Formula; Symmetry; System; Theory; Remark; Electron effective mass [m_e]; expt.
Sc3InN4; Cmmm; -2.4% biaxial strain in the (001) plane; PBEsol; -; 0.27; -
NaAg2PS4; P-42c; -; PBE; -; 0.26; -
Pb2ZrTiO6; Pmm2; started as Pmm2; PBEsol+U; -; 0.31; -
SrTiO3; P4mm; -; r2SCAN+SOC; doubtful; 0.60; SrTiO3 (Pm-3m): electron mass 1.5 mₑ (a cyclotron mass, at a low temperature, by quantum oscillations, on electron-doped single crystals)
ordered Ge0.5Si0.5O2; C222_1; +1% uniaxial strain along [001]; PBEsol; -; 0.52; -
27R-SiC; R3m; +1.6% uniaxial strain along [11-20]; GFN1-xTB (tight binding); -; 0.58; unstrained SiC (α, P63mc): electron mass 0.6 m_e (averaged effective mass)
Sr2HfTiO6; Pmm2; -; LAK; -; 1.84; -
InAl2P3; P3m1; -3.6% biaxial strain in the (0001) plane, other dimensions held; PBE; -; 0.33; -
Rb2SCl3I3; R3m; -; PBEsol; -; 0.40; -
GeSb2S2Te2; -; sheet, +0.8% biaxial strain in its plane; rVV10; -; 0.12; -
rhombohedral BiFeO3; R3c; +3.6% biaxial strain in the (0001) plane, other dimensions held; mBJ; -; 6.02; -
InAlPAs; Pmm2; +4.5% shear strain between [100] and [001]; PBEsol+D3(BJ); -; 0.29; -